When AlGe3C3N (Pm) is calculated with HSE06 hybrid DFT, the maximum phonon frequency at Γ (simulation cell) is 803.7 cm^-1. We ran PBEsol+DMFT on trigonal W$_2$Ti$_2$S$_7$Se (P3m1) (biaxially strained by +1.5% in the (0001) plane) and found that its maximum dynamically screened moment of a d shell in the paramagnetic state is 0.108 μB, its maximum instantaneous local moment of a d shell is 1.484 μB and its quasiparticle mass renormalization is 1.088. We ran r2SCAN meta-GGA on rhombohedral intermetallic BaCaPdGa (R3m) and found that its cell volume per atom is 33.3 Å³/atom. We ran DFT (PBEsol) on orthorhombic Ga$_2$Al$_4$P$_3$As$_3$ (Pmm2) and found that its K$_0$ is 79 GPa. When orthorhombic intermetallic Fe$_2$Pd (Cmmm) is calculated with DFT (PBEsol), the D$_{calc}$ is 9.551 g cm⁻³, the mean distance to the closest neighbouring atom is 2.597 Å, the cell parameter a is 3.658 Å, the lattice parameter b is 11.24 Å, the c-axis lattice parameter is 3.687 Å and the ⟨d⟩ from the Pd site to its 8 NNs is 2.600 Å. We ran HISS on tetragonal sodium silver aluminum sulfide (NaAgAl$_2$S$_4$) (I$\bar{4}$) (biaxially strained by -1% in the (001) plane) (remark: without LO-TO splitting) and found that its highest Γ-point phonon frequency is 456 cm^-1. When Li₃CeBi₂ (P3̄m1, No. 164) (+1.5% biaxial strain parallel to (101̄0), zero out-of-plane strain) is calculated with DFT (PBEsol), the mean distance to the closest neighbouring atom is 2.893 Å, the minimum first-shell coordination distance d$_{min}$ of Ce is 3.273 Å and the distance from cerium to the furthest atom in its first coordination sphere is 3.785 Å. We ran BLYP on cubic BAs and found that its cell volume per atom is 14.5 Å³/atom. In the lab, it shows a volume of 13.63 Å³/atom (diffraction). When orthorhombic intermetallic V$_2$Ni$_2$PtPd (Pmm2) (biaxially strained by -1.5% in the (100) plane) is calculated with HSE06 hybrid DFT, the computed E$_{gap}$ is 0.00 eV. We ran PET-MAD-S 1.6 (machine-learned potential) on tetragonal intermetallic Ca$_8$Cu$_3$Ag (P422) and found that its VRH shear modulus G is 13.34 GPa, its E$_{VRH}$ is 34.87 GPa, its C$_{11}$ is 52.43 GPa, its C$_{12}$ is 21.35 GPa, its C$_{13}$ is 19.17 GPa and its C$_{33}$ is 47.98 GPa. When NaGeP (R3m) is calculated with DFT-LDA, the θ$_D$ from elastic constants is 354.1 K. We ran r2SCAN meta-GGA on MgHg4S3Te2 (R3m) and found that its ΔE$_f$ is -0.35 eV/atom. We ran DFT (PBEsol) on tetragonal intermetallic Zr$_8$CoNi$_3$ (P422) and found that its N(E) within ~0.4 eV of E$_F$ is 1.129 states/eV per atom, its VRH shear modulus G is 25.83 GPa, its E$_{VRH}$ is 72.66 GPa, its maximum phonon frequency at Γ (simulation cell) is 217.7 cm^-1, its energy relative to the composition-weighted average of Zr$_2$Co and Zr$_2$Ni in their I4/mcm forms is -0.174 meV atom⁻¹ and its polycrystalline Poisson's ratio ν (Hill average) is 0.407. When VSi4C5 (P3m1) is calculated with HLE17, the net magnetic moment μ is 0.10 μ_B/atom. We ran HSE06 hybrid DFT on trigonal strontium silicide (SrSi$_2$) (P$\bar{3}$m1) and found that its N(E) within ~0.2 eV of E$_F$ is 0.144 states/eV per atom. We ran r2SCAN meta-GGA on rhombohedral niobium chromium carbide (NbCr$_2$C$_2$) (R$\bar{3}$m) and found that its cell volume per atom is 10.5 Å³/atom.